Calculated properties

Q: What does BLYP give for SrCr2As2 in I4/mmm?
A: The magnetic moment is 0.0 μB per atom.

Task: estimate the DFT-LDA result for MnFe2Al in No. 166 (+1% biaxial strain in the (11-20) plane).
Answer: magnetic moment 0.0 μB per atom
Measurements on unstrained MnFe2Al (Fm-3m) find a saturation moment per atom of 0.395 μB (magnetization).

Q: What does DFT (PBEsol) give for C14 Laves phase NbFe2 in No. 194 (+2% biaxial strain in the (0001) plane)?
A: The magnetic moment is 0.8 μB per atom.

Q: What does DFT (PBEsol) give for NaLiMn4S8 in No. 216 (+1% biaxial strain in the (110) plane)?
A: The magnetic moment is 0.7 μB per atom.

Q: What does r2SCAN meta-GGA give for Sn2FeNbO6 in P4/mmm?
A: The magnetic moment is 0.5 μB per atom.

Task: estimate the DFT (PBE) result for Hf2CrN3 in No. 164.
Answer: magnetic moment 0.4 μB per atom

Q: What does DFT-LDA give for FePtPdNi in No. 10 (+4.5% uniaxial strain along [100], other dimensions held)?
A: The magnetic moment is 1.1 μB per atom.

Q: What does LAK give for Ni7Pt in No. 225?
A: The magnetic moment is 0.8 μB per atom.

Q: What does DFT (PBEsol) give for VMnAs in No. 129 (+2.25% biaxial strain in the (100) plane, other dimensions held)?
A: The magnetic moment is 0.9 μB per atom.

Q: What does r2SCAN meta-GGA give for CaCr2As2O10 in Fddd?
A: The magnetic moment is 0.3 μB per atom.

Task: estimate the DFT-LDA result for TaW2ReSe8 in No. 25 (+1.6% uniaxial strain along [001]).
Answer: magnetic moment 0.0 μB per atom

Q: What does rSCAN give for CoFe in No. 221?
A: The magnetic moment is 2.4 μB per atom.
When it is measured, the saturation moment per atom is 2.35 μB (CuZn type, 0 K, ordered state).

Task: estimate the DFT (PBEsol) result for FeAu7 in No. 139 (-1% uniaxial strain along [110]).
Answer: magnetic moment 0.0 μB per atom

Task: estimate the DFT-LDA result for MoVS4 in No. 164.
Answer: magnetic moment 0.0 μB per atom

Task: estimate the PBE+U result for NbCr2O6 in No. 41.
Answer: magnetic moment 0.6 μB per atom

Q: What does DFT-LDA give for CoMnV2O7 in C2?
A: The magnetic moment is 0.5 μB per atom.